Crystal, Symmetry, System, experiment, Method, Remark, Result
LiSb3O8, "C2/m, #12", -, -, B3PW91, -, calculated E_gap 2.24 eV
SrCa2Te3, "P-3m1, #164", -, -, MN15-L, -, calculated E_gap 1.87 eV
WMoCo, "P3m1, #156", -, -, MACE-MPA-0 (machine-learned potential), without LO-TO splitting, highest phonon wavenumber at q = 0 (without LO–TO splitting) 203 1/cm
InGaSb2, "P-4m2, #115", -, -, PET-OMat-S (machine-learned potential), -, formation energy from the elements 0.03 eV atom⁻¹
SnGe2SeTe2, P-3m1, "+3% biaxial strain in the (11-20) plane, other dimensions held", -, PET-MAD-S 1.6 (machine-learned potential), -, ΔE vs. the undeformed cell 15.62 meV per atom; mean in-plane stress σ∥ (positive = tensile) 2.870 GPa
B11 TiAu, P4/nmm, -0.8% uniaxial strain along [001], unstrained TiAu (Pm-3m): volume 17.23 Å³/atom (diffraction), DFT (PBEsol), -, average volume per atom 16.4 Å^3/atom
MgGeH6, "R-3, #148", -, -, SevenNet-l3i5 (machine-learned potential), -, bulk modulus 20 GPa
Bi2AlS4I, "C2/m, #12", -1% biaxial strain in the (001) plane, -, r2SCAN meta-GGA, -, median optical transition energy 4.319 eV; ΔE vs. the undeformed cell 1.451 meV per atom; mean in-plane stress σ∥ (positive = tensile) -0.836 GPa
SrP6, "Fddd, #70", -, -, r2SCAN meta-GGA, -, average volume per atom 21.0 Å^3/atom
YSc2Al2N5, "C2/m, #12", +1% biaxial strain in the (001) plane, -, r2SCAN meta-GGA, -, average volume per atom 11.1 Å^3/atom
Co2S, "Cmcm, #63", at 2 GPa, -, vdW-DF, -, calculated E_gap 0.00 eV
Ir4CoAl5, "P4/mmm, #123", "+2.4% biaxial strain in the (001) plane, other dimensions held", -, r2SCAN meta-GGA, -, net magnetization 0.06 μB per atom